Simulation summary

crystal & space group & method & atomic volume [Å3/atom] & experiment \\
\hline
MgPt$_{2}$Al & P4/mmm & PET-OMat-S (machine-learned potential) & 15 & - \\
Ru3WNi2Cu2Al8 & Fmmm & r²SCAN & 13 & - \\
ordered ZrIn$_{0.5}$Al$_{0.5}$ & P4/mmm & PBEsol & 20 & - \\
LiTl$_{2}$GaF$_{6}$ & P$\bar{3}$m1 & HSE06 & 16 & - \\
MgFeRhPt & F$\bar{4}$3m & PBEsol & 14 & - \\
Ti$_{5}$In$_{6}$ & Immm & PET-OMat-S (machine-learned potential) & 20 & - \\
Pd$_{3}$CuGa$_{2}$ & P4/mmm & PBEsol & 14 & - \\
SrLa$_{2}$ & I4/mmm & AM05 & 40 & - \\
CPb$_{3}$ & Pmmn & PET-OMat-S (machine-learned potential) & 30 & - \\
SrZn$_{2}$ & P6$_{3}$/mmc & SevenNet-0 (machine-learned potential) & 23 & SrZn2 (Imma): volume 24.28 Å³/atom (diffraction) \\
Fr2Zn2Te3 & C2/m & HSE06 & 40 & - \\
CaZrO$_{3}$ & Cmcm & r2SCAN+D3(BJ) & 12 & CaZrO3 (Pm-3m): volume 12.99 Å³/atom (diffraction) \\
SrAuBi & F$\bar{4}$3m & BLYP & 33 & SrAuBi (P63/mmc): volume 28.80 Å³/atom (diffraction) \\
CsRbNb$_{2}$N$_{4}$ & F$\bar{4}$3m & HSEsol & 21 & - \\
Cu$_{2}$SnS$_{2}$Se & Cmc2$_{1}$ & r²SCAN & 21 & - \\
double perovskite Ba$_{2}$CaTeO$_{6}$ & - & PET-OMAD-S+D3(BJ) (machine-learned potential) & 15 & - \\
LaRu$_{2}$Al$_{2}$B & P4/mmm & PET-MAD-S 1.6 (machine-learned potential) & 17 & volume 16.73 Å³/atom (295 K, diffraction) \\
rock-salt KH & - & CHGNet 0.3.0 (machine-learned potential) & 24 & volume 23.15 Å³/atom (diffraction) \\
K$_{2}$NaLiTe$_{2}$ & P$\bar{4}$m2 & PBEsol & 32 & - \\
EuCu$_{2}$Al & C2/m & PBEsol & 19 & - \\
Pt$_{6}$Ag$_{5}$ & C2/m & PET-OMAD-S (machine-learned potential) & 16 & - \\
Y$_{2}$Fe$_{3}$Al & P6$_{3}$/mmc & r²SCAN & 18 & - \\
Bi$_{2}$SSe$_{2}$ & Pnma & HSE06 & 28 & - \\
Rh$_{3}$Mg$_{2}$In & P4/mmm & HSEsol & 15 & - \\